| compound | space group | functional | remark | result | measured |
|---|---|---|---|---|---|
| rock-salt PbTe | - | optB88-vdW | - | a 6.555 Å | a = 6.462 Å (rocksalt, 300 K) |
| inverse spinel MgFe$_2$O$_4$ | Imma, no. 74 | r²SCAN+D4 | - | a 5.878 Å; lattice parameter b 5.911 Å; unit-cell parameter c 8.308 Å | - |
| Rh2VSn | I4/mmm | DFT (PBE) | - | a 4.082 Å; unit-cell parameter c 7.394 Å | a = 4.062, c = 7.291 Å (diffraction) |
| C40 CrSi$_2$ | P6$_2$22, no. 180 | AM05 | - | a 4.358 Å; unit-cell parameter c 6.305 Å | a = 4.42 Å (γ hP9) |
| SmBiW2O9 | Pnma | PBE+U | - | a 33.071 Å; lattice parameter b 5.756 Å; unit-cell parameter c 3.988 Å | a = 32.38, b = 5.664, c = 3.996 Å (293 K, diffraction, on the paper's own axes) |
| full-Heusler Ni$_2$NbSn | - | vdW-DF-cx | - | a 6.130 Å | a = 6.162 Å (AlCu2Mn type, powder) |
| KB6 | Pm-3m | r2SCAN meta-GGA | - | a 4.208 Å | a = 4.232 Å (CaB6 type, 300 K, X-ray diffraction) |
| Cd$_4$As$_2$Br$_3$ | Pa-3, no. 205 | PBE0 | - | a 12.845 Å | a = 12.625 Å (150 K, diffraction) |
| famatinite-type Cu$_3$SbSe$_4$ | - | r²SCAN-L | - | a 5.697 Å; unit-cell parameter c 11.357 Å | a = 5.654, c = 11.256 Å (298 K) |
| NaAsS$_2$ | P2$_1$/c, no. 14 | HSE06+D3 | - | a 5.696 Å; lattice parameter b 10.990 Å; unit-cell parameter c 5.459 Å; unit cell parameter beta 93.75 ° | - |
| RbAuI$_3$ | C2/m, no. 12 | RPBE | it relaxed far from the starting structure | a 13.556 Å; lattice parameter b 8.465 Å; unit-cell parameter c 10.309 Å; unit cell parameter beta 108.59 ° | a = 13.447, b = 7.873, c = 8.767 Å (single crystal, 200 K, single-crystal X-ray diffraction, on the paper's own axes) |
| rock-salt MgS | Fm-3m, no. 225 | r²SCAN-L | - | a 5.172 Å | a = 5.2 Å (298 K, X-ray powder diffraction) |
| Cs2Hg3I8 | Cm | DFT (PBE) | it relaxed far from the starting structure | a 7.669 Å; lattice parameter b 22.778 Å; unit-cell parameter c 8.293 Å; unit cell parameter beta 109.46 ° | - |
| Ti$_3$O$_5$(OH)$_2$ | C2/m, no. 12 | r²SCANh | - | a 16.043 Å; lattice parameter b 3.725 Å; unit-cell parameter c 9.403 Å; unit cell parameter beta 98.89 ° | - |
| RuIn$_3$ | P4$_2$/mnm, no. 136 | BEEF-vdW | - | a 7.138 Å; unit-cell parameter c 7.403 Å | a = 6.995, c = 7.236 Å (powder X-ray diffraction) |
| ScAg2 | I4/mmm | RPBE | - | a 3.611 Å; unit-cell parameter c 9.090 Å | a = 3.519, c = 8.992 Å (MoSi2 type) |
| ZrS$_3$ | P2$_1$/m, no. 11 | DFT (PBEsol) | - | a 5.080 Å; lattice parameter b 3.601 Å; unit-cell parameter c 9.091 Å; unit cell parameter beta 97.14 ° | a = 5.111, b = 3.618, c = 8.973 Å (powder XRD at room temperature, on the paper's own axes) |
| hexagonal CuS | - | r²SCAN0 | - | a 3.786 Å; unit-cell parameter c 16.348 Å | a = 3.8, c = 16.43 Å |
| K$_2$AgVS$_4$ | Fddd, no. 70 | DFT-LDA | - | a 5.603 Å; lattice parameter b 12.464 Å; unit-cell parameter c 21.412 Å | a = 5.807, b = 12.939, c = 22.296 Å (diffraction, on the paper's own axes) |
| rock-salt KBr | Fm-3m | BEEF-vdW | - | a 6.766 Å | a = 6.59 Å (298 K) |
| A15 V3Ir | Pm-3n | vdW-DF2 | - | a 4.873 Å | a = 4.785 Å (Cr3Si type) |
| PbFCl-type SrClF | - | PBE+D3 | - | a 4.120 Å; unit-cell parameter c 6.977 Å | a = 4.129 Å (PbFCl type) |
| perovskite KNiF$_3$ | - | r²SCAN+U | - | a 4.016 Å | a = 4.012 Å (cubic perovskite, X-ray diffraction) |
| RhSi | P2$_1$/c, no. 14 | B3LYP | - | a 4.667 Å; lattice parameter b 4.544 Å; unit-cell parameter c 5.691 Å; unit cell parameter beta 114.00 ° | a = 4.588, b = 4.568, c = 5.535 Å (on the paper's own axes) |
| tetragonal Nb$_5$Ge$_3$ | - | DFT (PBEsol) | - | a 10.119 Å; unit-cell parameter c 5.099 Å | a = 10.146, c = 5.136 Å (W5Si3 type) |
| B2 TiOs | - | DFT-LDA | - | a 3.040 Å | a = 3.07 Å (CsCl type) |
| Li$_2$GeO$_3$ | Cmc2$_1$, no. 36 | BEEF-vdW | - | a 9.692 Å; lattice parameter b 5.535 Å; unit-cell parameter c 4.956 Å | a = 9.634, b = 5.481, c = 4.843 Å (diffraction, on the paper's own axes) |
| orthorhombic PdS$_2$ | - | vdW-DF-cx | - | a 5.484 Å; lattice parameter b 5.562 Å; unit-cell parameter c 7.287 Å | a = 5.46, b = 5.541, c = 7.531 Å (powder, on the paper's own axes) |
| cementite (Fe$_3$C) | Pnma, no. 62 | rVV10 | - | a 5.036 Å; lattice parameter b 6.773 Å; unit-cell parameter c 4.495 Å | a = 5.088, b = 6.751, c = 4.52 Å (cementite, ferromagnetic, powder, 300 K, Pnma setting, energy-dispersive synchrotron XRD, on the paper's own axes) |
| melilite-type Sr$_2$CdGe$_2$OS$_6$ | - | RPBE | - | a 9.897 Å; unit-cell parameter c 6.394 Å | a = 9.592 Å (tetragonal) |
| IrSe$_2$ | Pnma, no. 62 | vdW-DF-cx | - | a 21.004 Å; lattice parameter b 3.765 Å; unit-cell parameter c 5.954 Å | a = 20.94, b = 3.74, c = 5.93 Å (diffraction, on the paper's own axes) |
| B33 ZrPd | - | DFT (PBE) | - | a 3.372 Å; lattice parameter b 10.420 Å; unit-cell parameter c 4.383 Å | - |